Calculated properties

When orthorhombic tridymite (silica) [C222₁, No. 20] is calculated with HSE06+BSE, the binding energy E_b of the lowest-energy direct exciton is 1.348 eV and the 589 nm refractive index with excitonic contributions included is 1.550. When SiO2 (amorphous, fused silica) is measured, the refractive index is 1.55 (at 200 nm). When SiO2 (α-quartz, P3121) is measured, the exciton binding energy is 0.6 eV (single crystal, approximate, absorption edge minus first exciton peak). When Y₆C₂N [C2/m, No. 12] (biaxially strained by -1.5% in the (010) plane) is calculated with DFT (PBEsol), the cell volume per atom is 21 Å3/atom. We ran SCAN+rVV10 on HfSi₅N₈ [I-4, No. 82] (biaxially strained by +1% in the (001) plane) and found that its computed E_g is 3.9 eV. We ran DFT-LDA on PF₃ (phosphorus trifluoride) [P6₃, No. 173] (remark: doubtful) and found that its hole eff. mass (directional harmonic avg.) is 9.006 m_e. When C₂₆H₂₆Br₂N₂Se₃ [P-1, No. 2] is calculated with rVV10, the theoretical density is 1.985 g/cc, the mean nearest-neighbour (NN) spacing is 1.219 angstrom, the length of lattice vector a is 8.725 angstrom, the cell parameter along the b axis is 12.88 angstrom, the c-axis lattice parameter is 13.02 angstrom and the mean distance between the selenium site and the 2 closest atoms is 1.876 angstrom. We ran PET-MAD-S 1.6 (machine-learned potential) on LuBiO₄ [P2₁/c, No. 14] (uniaxially strained by -0.5% along [001]) and found that its cell volume per atom is 13 Å3/atom. When KInSe [Cmcm, No. 63] is calculated with vdW-DF (remark: doubtful: it includes the strain energy of another functional's geometry), the E_f is -0.9 eV atom⁻¹. We ran HISS on Ni₂AgCu₅ [C2/m, No. 12] (biaxially strained by +1% in the (010) plane) and found that its magnetic moment is 0.2 Bohr magnetons per atom. We ran r2SCAN meta-GGA on ordered NaCdP₀.₅Sb₀.₅ [R3m, No. 160] and found that its bulk modulus is 43 GPa. When Pt₂ZnGe₂ [P-3m1, No. 164] (pressure: 4 GPa) is calculated with rVV10, the computed E_g is 0.0 eV. We ran PET-MAD-S 1.6 (machine-learned potential) on K8NaLi3As4 [Imm2] and found that its cell volume per atom is 30 Å3/atom. When Ge₃STe₂ [Cm, No. 8] is calculated with r2SCAN meta-GGA, the E_f is -0.1 eV atom⁻¹. We ran r2SCAN meta-GGA on RuZn₇ [Fm-3m, No. 225] (uniaxially strained by -1% along [001]) and found that its DOS near E_F (about ±0.2 eV) is 0.464 states/eV per atom and its uniaxial stress σ (positive in tension) is -1.014 GPa. We ran DFT-LDA on TaZnGa₂ [P4/mmm, No. 123] (remark: doubtful) and found that its mean carrier speed at the Fermi energy is 6.040 10⁵ m/s. We ran r2SCAN meta-GGA on β-beryllium oxide and found that its cell volume per atom is 7 Å3/atom. In experiments on it, the volume is 6.97 Å³/atom (diffraction). When Ti2MoSi2 [P4/mbm] is calculated with PET-OMat-S (machine-learned potential), the cell volume per atom is 15 Å3/atom. We ran GW (G₀W₀@r2SCAN) on ordered Rb₀.₅K₀.₅P₃ [P4/mcc, No. 124] and found that its computed E_g is 2.6 eV. We ran rev-vdW-DF2 on V₂PdSi₂ [P4/mbm, No. 127] and found that its computed E_g is 0.0 eV. When ordered Mo₀.₅W₂.₅Ta [Pm, No. 6] is calculated with DFT (PBEsol), the cell volume per atom is 16 Å3/atom. We ran SCAN+rVV10 on ScIn₃C₃ [P6₃/mmc, No. 194] (constrained to the ScGa₃C₃ lattice) and found that its hole eff. mass (directional harmonic avg.) is 0.273 m_e. We ran MACE-MPA-0 (machine-learned potential) on Sr₂RhZnN [P4/mmm, No. 123] (remark: without LO-TO splitting) and found that its top zone-centre optical mode is 489 cm⁻¹. When ZnGaNO [Pca21] is calculated with AK13, the median energy of optical excitations is 9.040 eV. When SrSnF₆ [R-3, No. 148] is calculated with PET-MAD-S 1.6 (machine-learned potential) (remark: doubtful: it relaxed to a cell whose proportions differ from the given one's by over 8%; without LO-TO splitting), the top zone-centre optical mode is 601 cm⁻¹. We ran r2SCAN meta-GGA on Ni₃N₂ [R-3c, No. 167] (remark: without LO-TO splitting) and found that its top zone-centre optical mode is 520 cm⁻¹. We ran DFT-LDA on C2H4N2Se2 [P21/c] and found that its electron effective mass is 1.09 m_e. We ran mTASK on Gd3In5O12 [Ia-3d] and found that its largest on-site spin moment is 6.781 Bohr magnetons. When TaW₂Ge [Ama2, No. 40] is calculated with r2SCAN meta-GGA, the theoretical density is 16.31 g/cc, the mean nearest-neighbour (NN) spacing is 2.581 angstrom, the length of lattice vector a is 5.021 angstrom, the cell parameter along the b axis is 7.104 angstrom, the c-axis lattice parameter is 7.094 angstrom and the mean distance between the germanium site and the 12 closest atoms is 2.806 angstrom. We ran HSE06+D3(BJ) on C24H16 [P21] and found that its computed minimum direct band gap is 1.627 eV. When C24H16 (P21) is measured, the optical gap is 2.21 eV (film, UV-vis absorption onset). We ran r2SCAN meta-GGA on ordered Y₂Hf₀.₅Zr₁.₅O₇ [R-3m, No. 166] (biaxially strained by -3% in the (0001) plane) and found that its cell volume per atom is 13 Å3/atom. When Mn2RuPd6 [Fmmm] is calculated with N12 (remark: doubtful), the magnetic moment is 0.7 Bohr magnetons per atom. When RbCuF₆ [R-3m, No. 166] is calculated with HSE06 hybrid DFT (remark: doubtful), the electron effective mass is 3.33 m_e. When NiCu₅Pd₃ [Imm2, No. 44] is calculated with DFT (PBEsol), the theoretical density is 10.36 g/cc, the mean nearest-neighbour (NN) spacing is 2.553 angstrom, the length of lattice vector a is 3.532 angstrom, the cell parameter along the b axis is 8.009 angstrom, the c-axis lattice parameter is 7.887 angstrom and the mean distance between the nickel site and the 12 closest atoms is 2.588 angstrom.